Calculated properties

Calculations on a (110)-oriented anatase-type ZrO2 surface (space group I4_1/amd, tetragonal) (d_slab = 5.7 Å) with HSE06@PBE yield an electron affinity (EA) of 2.13 eV. Experiment gives ZrO2 (phase not stated) an electron affinity of 2.5 eV. Calculations on a (101)-oriented tetragonal LaOCl surface (d_slab = 14.2 Å) with r²SCAN yield an electron affinity (EA) of 1.94 eV. Calculations on a (100)-oriented Si3GeSn2 surface (space group Imm2, orthorhombic) (slab thickness 6.2 Å, H-passivated) with PBEsol yield an electron affinity (EA) of 3.61 eV. Calculations on the (001) surface of GeO2 (space group P43212) (9.1 Å film) with HSE06@PBE yield an electron affinity (EA) of 5.81 eV. With LAK, we obtain for a sheet of Ge2CO2 (space group I-4m2) (1 layer) an electron affinity (EA) of 5.63 eV. Calculations on a sheet of gamma-InSe (space group R3m) (2 layers) with r2SCAN+D3(BJ) yield an electron affinity (EA) of 4.41 eV. Experimentally, InSe (layered, R3m) has an electron affinity of 4.45 eV (few layers). With LDA, we obtain for a sheet of PbZrBr6 (space group P312) (1 layer) an electron affinity (EA) of 4.51 eV. With PBE+D3(BJ), we obtain for a 2D form of Hf2ZrSe6 (space group C2/m, monoclinic) (thickness of 2 layers) an electron affinity (EA) of 5.11 eV.